PBEsol run on rock-salt TiC in Fm-3m, +3% biaxial strain in the (111) plane, other dimensions held finished: electronic density of states at the Fermi level N(E_F) = 0.163 states/eV per atom, strain-induced change in total energy = 33.02 meV per atom, mean in-plane normal stress in the tension-positive convention = 16.92 GPa
LDA run on Ga3P2As in P3m1, #156 finished: ΔE_f = -0.39 eV atom⁻¹
PBE run on CdAs in Fm-3m, #225 finished: average DOS within approximately ±0.2 eV of the Fermi level = 0.590 states/eV per atom, average electron speed at the Fermi level = 8.657 10⁵ m/s, energy per atom referenced to the Pbca structure = 199.4 meV per atom
PBEsol run on YInGa2N4 in Pmmm, at 15 GPa (remark: doubtful) finished: average DOS within approximately ±0.2 eV of the Fermi level = 0.099 states/eV per atom
PBE run on PbRu2TiO6 in R3, #146 (remark: doubtful: it includes the strain energy of another functional's geometry) finished: ΔE_f = -1.33 eV atom⁻¹
GFN1-xTB (tight binding) run on Bi3Te2Se in P3m1 finished: average volume per atom = 29.3 Å³ per atom
r2SCAN run on BaSrZr2O6 in P4/mmm, #123, +1% biaxial strain parallel to (001) finished: average volume per atom = 14.8 Å³ per atom
r2SCAN run on VWCN in P3m1, #156 finished: computed E_g = 0.00 eV
PET-OMat-S (machine-learned potential) run on WCrO6 in P4/mmm finished: minimum optical phonon frequency ω_min at the Γ point (imaginary modes negative) = -275.9 cm⁻¹
PET-OMat-S (machine-learned potential) run on SbAlPAs in R3m, #160 (remark: without LO-TO splitting) finished: top zone-centre optical mode = 462 cm⁻¹
PBE run on WVO4 in Pmma, #51, -1% strain applied along the [100] axis finished: maximum distance from W to its first-shell neighbors = 1.991 angstrom, mean transverse strain ε_trans = 0.355 %
PET-MAD-S 1.6 (machine-learned potential) run on 4H-germanium in P6_3/mmc, #194, relaxed from P63/mmc finished: average volume per atom = 23.0 Å³ per atom [measured: Ge (Fd-3m): volume 22.64 Å³/atom (298 K, diffraction)]
EAM (force field) run on TiCo2Al2 in I4/mmm, #139 finished: incompressibility = 100 GPa
r2SCAN run on VWO5 in Pmn2_1, #31, -2.4% biaxial strain parallel to (001) finished: lattice constant a = 3.708 angstrom, b = 3.820 angstrom, lattice parameter c = 12.40 angstrom, density = 5.954 g cm⁻³, average nearest-neighbor distance ⟨d_NN⟩ = 1.786 angstrom, min. W–1NN distance = 1.790 angstrom
PBE run on omega-molybdenum finished: average volume per atom = 16.1 Å³ per atom [measured: Mo (Im-3m): volume 15.57 Å³/atom (diffraction)]
PBE run on titanium mononitride, pressurized to 6 GPa finished: average volume per atom = 9.4 Å³ per atom [measured: TiN (Fm-3m) at ambient pressure: volume 9.51 Å³/atom (diffraction)]
PET-MAD-S 1.6 (machine-learned potential) run on B2 RuAl in Pm-3m finished: average volume per atom = 13.2 Å³ per atom [measured: volume 13.39 Å³/atom (diffraction)]
PBEsol run on Ge2Si in Imm2, #44, pressurized to 4 GPa (remark: doubtful) finished: electron band mass = 0.25 mₑ
PBE run on GaAl4P5 in I-4m2, -1% biaxial strain in the (001) plane finished: average volume per atom = 20.6 Å³ per atom
SCAN run on Ba3HfTi2O9 in P4/mmm, #123 finished: computed E_g = 2.13 eV
PBEsol run on B1 calcium sulphide finished: computed direct gap E_g,dir = 3.003 eV [measured: smallest direct gap 5.34 eV (NaCl type, single crystal, 2 K, direct gap at X point)]
SevenNet-l3i5 (machine-learned potential) run on anatase titania in I4_1/amd, #141 finished: minimum optical phonon frequency ω_min at the Γ point (imaginary modes negative) = 102.7 cm⁻¹
r2SCAN run on ordered Mg0.25Cd0.75S in Pm, #6 finished: reciprocal of the direction-averaged inverse hole effective mass = 0.510 mₑ
PBEsol run on RuCo2Ni in P-6m2 finished: ΔE_f = 0.12 eV atom⁻¹
HSE06 run on YScInN3 in C2/m, C2/m order with 71% unlike pairs finished: computed E_g = 2.20 eV
HSE06@PBE run on hexagonal Na3Sb in P63/mmc, +1.6% biaxial strain in the (0001) plane, other dimensions held finished: computed direct gap E_g,dir = 0.961 eV [measured: Na3Sb (hexagonal, Na3As type, P63/mmc): band gap 1.1 eV (n-type)]
r2SCAN+rVV10 run on Y3Sc2In3N8 in Cm, #8 finished: ΔE_f = -1.34 eV atom⁻¹
r2SCAN run on gallium antimonide finished: polycrystalline shear modulus in the Voigt-Reuss-Hill approximation = 31.87 GPa, VRH-averaged elastic modulus E = 79.39 GPa, single-crystal elastic constant C11 = 83.33 GPa, single-crystal elastic constant C12 = 36.37 GPa, single-crystal elastic constant C44 = 39.10 GPa, Poisson's ratio (Voigt–Reuss–Hill average) = 0.246 [measured: shear modulus 34.2 GPa (isotropic average of measured elastic constants), Young's modulus 88 GPa (zincblende, isotropic polycrystal average), C11 88.4 GPa (at 298 K, from ultrasonic wave velocities), C12 40.4 GPa (ZnS type, single crystal, adiabatic), C44 43.2 GPa (cubic), Poisson's ratio 0.3 (sphalerite)]
HSE06@PBE run on Mg5Zn2O7 in C2/m, #12 finished: computed E_g = 4.89 eV
AM05 run on Ti4AlGeC2 in P-6m2, #187 finished: average volume per atom = 13.3 Å³ per atom
GFN1-xTB (tight binding) run on CSi5 in P3m1, #156 finished: polycrystalline shear modulus in the Voigt-Reuss-Hill approximation = 44.22 GPa, VRH-averaged elastic modulus E = 114.3 GPa, single-crystal elastic constant C11 = 137.3 GPa, single-crystal elastic constant C12 = 69.81 GPa, single-crystal elastic constant C13 = 51.62 GPa, single-crystal elastic constant C33 = 215.4 GPa
r2SCAN+D3(BJ) run on Cs2SiF6 in Fm-3m, +2% uniaxial strain along [111] finished: ε_s = 4.7